DFT-r2SCAN run on SSiTe (P21/c, monoclinic) finished: Debye velocity vD = 1.07 km/s, max. P-wave velocity VP over all directions = 3.43 km/s, speed of the slowest acoustic mode in its slowest direction = 0.39 km/s, acoustic impedance Z (polycrystal) = 7.0 MRayl, Cahill minimum thermal conductivity κ_min at room temperature = 0.25 W/m-K
r2SCAN+rVV10 run on GdSbTe3 (R3m, rhombohedral) (remark: without scattering by spins) finished: lattice thermal conductivity κa at room temperature from r2SCAN BTE calculations = 2.77 W/m-K, b-axis lattice thermal conductivity at room temperature from the Boltzmann transport equation with r2SCAN = 2.77 W/m-K, lattice thermal conductivity along the c axis at room temperature (BTE, r2SCAN) = 0.97 W/m-K, isotope-pure κph at room temperature, averaged over directions (BTE, r2SCAN) = 2.19 W/m-K, r2SCAN Boltzmann-transport lattice thermal conductivity κl along the best-conducting direction at room temperature = 2.77 W/m-K
DFT-r2SCAN run on Ir4Mg3U (P4/mmm, tetragonal) finished: TDDFT absorption depth at 30.4 nm = 16.7 nm, TDDFT absorption depth at 58.4 nm = 8.3 nm, TD-DFT reflectivity R at λ = 30.4 nm = 1.16 %, TD-DFT reflectivity R at λ = 58.4 nm = 10.4 %
r2SCAN, intrinsic part, bands filled at 300 K run on Pd6Te (R-3m, rhombohedral) finished: SHC for spin along the spin-current direction (r2SCAN) = 51 ħ/e S/cm, σSH (r2SCAN) = 673 ħ/e S/cm
DFT-HSE06 run on HT-clinoenstatite magnesium metasilicate finished: calculated min. direct gap = 6.78 eV [measured: MgSiO3 (enstatite, Pbca): band gap 8.8 eV (300 K, normal-incidence specular reflectance)]
G0W0 with spin-orbit coupling run on MgGa2SnN4 (I-42m) finished: calculated Eg = 2.67 eV
DFT-HSE06 run on Mg4Ta2O9 (P21/c) finished: net magnetization = 0.00 μB per atom
r2SCAN+rVV10 run on Ag2MgGeO4 (Pc) finished: atomic volume = 13.6 Å³ per atom
r2SCAN+rVV10 run on Ba2ZnIn7 (P4mm) finished: shear modulus = 21 GPa, modulus of elasticity in tension = 55 GPa
an independent-particle absorption spectrum (r2SCAN, shifted to HSE06's gap) run on H6Mg2Os (Fm-3m, cubic) finished: calculated optical absorption edge minus bandgap = 0.61 eV, optical birefringence at 589 nm = 0.000, index of refraction at 589 nm = 2.23
DFT-r2SCAN run on (0 1 0)-oriented As3Ga5Se3 surface (Cm, monoclinic) finished: surface energy = 0.56 J/m2
DFT-r2SCAN run on (1 0 1)-oriented BaSb2Zn surface (Pnma, orthorhombic) finished: work function φ = 3.88 eV
DFT-r2SCAN run on (10-10)-oriented HgNTi2 surface (P63/mmc, hexagonal) finished: surface energy = 1.65 J/m2
strained cells' levels (r2SCAN, without spin-orbit coupling) run on antiperovskite BiCa3N (Pm-3m, cubic), temperature: 600, bands: hse06, carriers: electrons, doping: 19 finished: electron DP constant = 3.2 eV
G₀W₀@r2SCAN run on GaAs (gallium monoarsenide) finished: calculated G₀W₀ bandgap Eg entering the impact ionisation rates = 1.57 eV, G0W0 onset of fast hole-initiated impact ionisation = 5.5 eV, G0W0 quasiparticle lifetime of electrons 15 eV above the conduction band minimum = 0.55 fs [measured: band gap 1.4 eV (zincblende)]
r2SCAN, for the best-conducting or the mean polarisation run on CuGeSi3Zr2 (Cmcm, orthorhombic) (remark: above a zero of ε1 at 0.65 eV that is too damped to count) finished: lowest plasmon excitation energy (polarization-averaged or polarized along the best-conducting direction) = 18.03 eV
r2SCAN+U run on Li4Ni(AsO4)2 (P21/c) finished: bulk modulus K = 53 GPa
the Boltzmann equation for a metal (on r2SCAN's electron-phonon coupling, with PBEsol's spin-orbit correction) run on Ta4Ru (I4/m) finished: electron MFP at room temperature (r²SCAN, incl. SOC correction if any) = 9.7 nm, phonon-limited electrical resistivity at room temperature (r2SCAN, including any spin-orbit correction) = 13.61 μΩ cm, r2SCAN square-wire resistivity ρ (w = 8 nm, T = 300 K, any SOC correction included) = 20.8 μΩ cm, Drude transport lifetime τtr at room temperature = 14.09 fs, resistivity anisotropy ρ_max/ρ_min (r2SCAN, with any spin-orbit correction) = 1.61, phonon-limited resistivity at room temperature along the most conductive direction (r2SCAN, with any spin-orbit correction) = 10.17 μΩ cm
DFT-r2SCAN run on 15R-ZnS (R3m) finished: shear modulus = 35 GPa, modulus of elasticity in tension = 92 GPa [measured: ZnS (F-43m): Young's modulus 74.5 GPa (Cleartran); ZnS (β, F-43m): shear modulus 31.8 GPa (polycrystal)]
a calculation of effective masses (r2SCAN on HSE06's structure, without spin-orbit coupling) run on Ca7O19W4 (C2/m, monoclinic) finished: VB1–VB2 splitting at the VBM = 0.11 eV
Boltzmann transport at a constant relaxation time (r2SCAN's bands fitted to HSE06's, with spin-orbit coupling) run on FeSi2 (iron disilicide) (Cmce, orthorhombic), temperature: 600, bands: hse06, doping: 19 finished: thermoelectric power from the band structure alone for 10¹⁹ holes/cm³ at 600 K = 371 uV/K, transport effective mass at a hole density of 10¹⁹ cm⁻³ and 600 K = 0.59 m₀, Nv*K* (p-type, 10¹⁹ cm⁻³, 600 K) = 1.9, p-type PF_max (600 K, τ = 10 fs) = 34.8 μW/(cm K²), doping-optimized p-type power factor along the most favorable axis at 600 K for a 10 fs scattering time = 43.1 μW/(cm K²), best-to-worst-axis S²σ ratio at 600 K, at the hole concentration that maximizes the best-axis S²σ = 1.9
r2SCAN, from the optical spectrum run on Zr6Sn2O (P4/mnc) finished: conduction-electron plasma energy = 2.27 eV
r2SCAN+U+rVV10 run on Ge2MoO6 (C2/c, monoclinic) finished: lowest optical phonon frequency = 76 1/cm
r2SCAN+rVV10 run on P (Pm-3m) finished: calculated Eg = 0.00 eV [measured: P (black phosphorus (orthorhombic), Cmce): band gap 0.33 eV (4.4 K, scanning tunneling spectroscopy)]
DFT-r2SCAN run on FeCo (Fd-3m) finished: bulk modulus K = 199 GPa [measured: FeCo (Pm-3m): bulk modulus 188 GPa (300 K)]
r2SCAN, quasi-harmonic to first order run on Al2OTi3 (P4132, cubic) finished: r²SCAN orientation-averaged coefficient of linear thermal expansion at room temperature = 8.8 10⁻⁶/K, average linear thermal expansion coefficient from 300 to 1000 K calculated with r2SCAN = 10.1 10⁻⁶/K, average Grüneisen parameter at room temperature (r2SCAN) = 1.57, (∂P/∂T)_V at room temperature (r2SCAN) = 4.06 MPa/K
DFT-r2SCAN run on AlMnSn (P4/nmm, tetragonal) finished: density ρ = 6.06 g/cm³, energy relative to competing phases = 122 meV/atom, cohesive energy of the solid = 3.45 eV atom⁻¹, DOS at the Fermi level = 0.59 per eV per atom
an independent-particle absorption spectrum (r2SCAN+rVV10, shifted to HSE06's gap) run on half-Heusler zirconium nickel stannide finished: theoretical maximum solar cell efficiency for a film 30 nm thick = 7.67 %, calculated optical absorption edge minus bandgap = 0.64 eV, optical birefringence at 589 nm = 0.000, index of refraction at 589 nm = 4.35
perturbation theory (r2SCAN) run on Ag2GeMgS4 (Pc, monoclinic), temperature: 600, bands: hse06, carriers: electrons, doping: 19 finished: ε∞ (AMSET input) = 5.6
DFT-r2SCAN run on (1 0 -1)-oriented Co3Fe8 surface (C2/m, monoclinic) finished: surface energy = 2.77 J/m2
DFT-HSE06 run on GeSiTe3 (R3, rhombohedral) finished: calculated min. direct gap = 1.46 eV
DFT-r2SCAN run on AsCoO3ScSr2 (P4/nmm, tetragonal) finished: bulk modulus K = 101 GPa